- In2ZrF6(010) [C2/m], t_film = 11.6 Å: PBEsol electron affinity (EA) 3.5 eV
- NaGaGeO4 [I-4]: HSE06 computed widest band gap in the vicinity of the Fermi level 5.227 eV, computed energy gap between occupied and unoccupied states 5.227 eV
- ilmenite-type ZnSnO3 [R-3], (0001) surface, 18.7 Å film: PBEsol computed lowest direct band-gap energy E_dir 1.685 eV [lab value: bulk ZnSnO3 (R-3): optical gap = 3.7 eV (at an unstated temperature, by optical absorption)]
- GdNiAl [P-62m], (10-10) surface, 5.9 Å film: HISS workfunction 2.8 eV
- BaAuGe2(100) [Cmcm], t_film = 11.8 Å: LDA electronic density of states near the Fermi level (within about 0.2 eV) 0.501 states/eV per atom
- La4In3GaO12 [P-1]: PBEsol (remark: doubtful) orientationally averaged effective hole mass (harmonic average) 2.570 m_0
- TaMo2S6 [Cm], sheet, 2 layers: HSE06+D3(BJ) electronic density of states near the Fermi level (within about 0.2 eV) 0.202 states/eV per atom
- Cd3Hg2S3Se2(100) [C2], t_film = 9.4 Å: PBEsol computed E_gap 1.2 eV
- CsAuZnTe2 [C2/m], substitutional copper on the zinc site (CuZn), 1-in-6 replacement: DD-r2SCANH computed widest band gap in the vicinity of the Fermi level 1.668 eV, net spin magnetic moment per cell 1 μ_B, maximum site-projected spin moment 0.229 μ_B
- SnBiSe [P3m1]: rVV10 lowest zone-centre optic mode frequency (negative when imaginary) 37.55 1/cm
- Rb2NiSb2(100) [Cmcm], t_film = 14.7 Å: HSE06 computed lowest direct band-gap energy E_dir 1.211 eV
- Pb4SnS3Se2 [Imm2], substitutional germanium on the lead site (GePb) (site 4 of 4), 1-in-12 replacement: r2SCAN (remark: doubtful: the cells may differ in a second way, such as a distortion that only some of them made, so their differences needn't come from the stated change) cell parameter a 4.221 Å, b-axis length 6.013 Å, c lattice constant 21.45 Å, doped-site bond distance d_avg, averaged over the 6 nearest neighbours 2.917 Å, atomic volume change ΔΩ/Ω0 -0.658 %
- Hf5Te4(110) [I4/m], t_film = 15.0 Å: PET-MAD-S 1.6 (machine-learned potential) surface energy γ 0.5 J m-2
- Ba4HfZrO8 [Cmmm]: MGGAC orientationally averaged effective hole mass (harmonic average) 1.631 m_0
- alumina (Al2O3) [Cmc21], (100) slab, t_film = 19.4 Å: HSEsol electron affinity (EA) 6.5 eV [lab value: Al2O3 (amorphous): electron affinity = 3 eV]
- Cd5ZnSTe5 [P3m1], neutral cadmium monovacancy (VCd) (site 4 of 5), pure-element reservoirs, 36-atom supercell: GAM (remark: doubtful: it includes the strain energy of another functional's geometry) ΔEf 2.6 eV
- Bi2TeSe2 [Cm]: r2SCAN+D3(BJ) mean atomic volume 31 Å³/atom [lab value: Bi2TeSe2 (R-3m): volume = 29.43 Å³/atom (diffraction)]
- PdAu2Sn6 [C2/m]: r2SCAN electronic density of states near the Fermi level (within about 0.2 eV) 0.378 states/eV per atom
- Cd3SSe2 [P63mc], neutral cadmium monovacancy (VCd) (next to 3 S and 1 Se), pure-element reservoirs, 48-atom supercell: SevenNet-l3i5 (machine-learned potential) ΔEf 2.9 eV
- BaBi2O6 [P-31m], substitutional selenium on the oxygen site (SeO), 1-in-18 replacement: r2SCAN+D3(BJ)-ATM energy of substitution 2.1 eV
- Cs2MoOCl5(100) [I4mm], t_film = 3.6 Å: HSE12s magnetic moment per atom 0.1 μ_B/atom
- GaAl3N4 [P21], Zn substituting for Al (site 2 of 3), 1 in 12: r2SCAN cell parameter a 5.427 Å, b-axis length 5.051 Å, c lattice constant 6.274 Å, doped-site bond distance d_avg, averaged over the 4 nearest neighbours 2.012 Å, atomic volume change ΔΩ/Ω0 0.994 %
- Na5GaGe2 [P21/m], (001) surface, 8.1 Å film: HSE06 (remark: doubtful: it includes the strain energy of another functional's geometry) surface energy γ 0.3 J m-2
- BeCdSn2As4(100) [I-4], t_film = 14.5 Å: optPBE-vdW ionization potential (IP) 4.9 eV